When the (11-20) surface of HfZrNi2Sn2 (space group R3m) (4.3 Å film) is calculated with PBE, the avg. NN distance rNN is 2.495 angstrom, the film thickness t from the outermost nuclear positions is 2.576 angstrom and the shortest interatomic contact is 2.386 angstrom.
We ran r2SCAN+D3(BJ) on Hg3Bi2S2Cl8 (space group C2/m) and found that its unit cell dimension a is 13.03 angstrom, its unit cell dimension b is 7.428 angstrom, its c is 9.296 angstrom and its lattice parameter β (conventional cell) is 117.2 deg. As measured, it has a = 12.938, b = 7.383, c = 9.261 Å (on the paper's own axes).
When a two-dimensional crystal of BiSbSeTe2 (space group C2/m) (number of layers: 1) is calculated with LDA, the E_vac − E_VBM is 5.4 eV.
When K2TaNbO6 (space group P4mm) is calculated with LDA, the theoretical widest DOS gap near the Fermi level EF is 1.521 eV and the theoretical E_gap (HOMO-LUMO) is 1.521 eV. When KTa0.5Nb0.5O3 (alloy) is measured, the band gap is 3.6 eV.
We ran PBEsol on nitrogen replacing oxygen (N_O) (6-fold site) in Sr2HfRuO6 (space group I4/m) (8.33% N-doped) and found that its unit cell dimension a is 5.624 angstrom, its c is 8.028 angstrom, its average nearest-neighbor distance at the 2-coordinate dopant site is 1.963 angstrom and its relative change in volume per atom is 0.153 %.
We ran WC on Ta3Sb (space group Pm-3n) and found that its theoretical band gap Eg is 0.0 eV. Experimentally, it has a band gap of 0 eV (A15, a metal, no gap).
When Pt3Te3SeS2 (space group R3) is calculated with r2SCAN, the electronic DOS in a window of about ±0.4 eV centered on the Fermi energy is 0.244 states/eV per atom.
We ran r2SCAN on a neutral niobium vacancy (V_Nb) in TaNbN (space group P31m) (supercell of 27 atoms) and found that its electronic DOS in a window of about ±0.4 eV centered on the Fermi energy is 0.356 states/eV per atom.
We ran PBE on indium replacing tin (In_Sn) in a sheet of SnZnS2 (25% In-doped) (remark: doubtful: the moment doesn't fit the electron count, so bands are partly filled on this k-mesh) and found that its net spin magnetization integrated over the cell is 0.875 μ_B and its highest spin magnetic moment among all atomic sites is 0.175 μ_B.
We ran PBE on MnCoFeNi5 (space group P4/mmm) and found that its mass per unit volume is 8.561 g/cc, its avg. NN distance rNN is 2.493 angstrom, its unit cell dimension a is 3.550 angstrom, its c is 7.129 angstrom, its average bond length from Ni to its 12 closest atoms is 2.510 angstrom and its average bond length from Fe to its 12 closest atoms is 2.533 angstrom.
We ran r2SCAN+D4 on a neutral nitrogen vacancy (V_N) (site 8 of 8) in In2Ga5AlN8 (space group Pm) (32 atoms per supercell, pure elements as reference) (remark: doubtful: it includes the strain energy of another functional's geometry) and found that its energy of formation is 4.3 eV.
When the (110) surface of Co2PdNi2 (space group I4mm) (7.1 Å film) is calculated with r2SCAN, the magnetization M is 1.2 μB per atom.
When WN (tungsten mononitride) (space group P3m1) (with +1% equibiaxial strain applied parallel to (0001)) is calculated with PBEsol, the unit cell dimension a is 2.876 angstrom and the c is 2.849 angstrom.
We ran PBE on a neutral molybdenum vacancy (V_Mo) in a sheet of WMoS4 (supercell of 36 atoms) and found that its conduction band minimum below the vacuum level is 5.4 eV.
We ran PBE on Cu3AgI4 (space group P-43m) and found that its formation energy per atom is -0.3 eV/atom.
When LiC (space group Immm) is calculated with PBE, the theoretical band gap Eg is 3.3 eV.
We ran AM05 on WAu (space group Pm-3m) and found that its V/N is 16 Å³ per atom.
When A15 Ta3Ge (space group Pm-3n) is calculated with PW91 (remark: doubtful), the electronic DOS in a window of about ±0.4 eV centered on the Fermi energy is 0.900 states/eV per atom.
We ran PBE on LaSi2TaO8 (space group I-4m2) and found that its bulk elastic modulus is 178 GPa.
We ran PBE on Hf4Sn12PS31 (space group R3m) and found that its highest spin magnetic moment among all atomic sites is 0.333 μ_B.
We ran LDA on titanium replacing vanadium (Ti_V) in rock-salt vanadium carbide (25% Ti-doped) and found that its unit cell dimension a is 4.129 angstrom, its average nearest-neighbor distance at the 6-coordinate dopant site is 2.064 angstrom and its relative change in volume per atom is 3.021 %.
We ran r2SCAN+SOC on a (10-10)-oriented film of GeTe (germanium telluride) (around 7 angstroms thick, outermost tellurium swapped out for selenium) and found that its E_vac − E_VBM is 4.8 eV.
We ran HSE06 on a sheet of AlBN2 and found that its E_vac − E_VBM is 6.1 eV.
When a (010)-oriented SnSiO4 surface (space group Cmmm) (d_slab = 9.7 Å) is calculated with PBEsol, the surface energy γ is 1.3 J/m^2.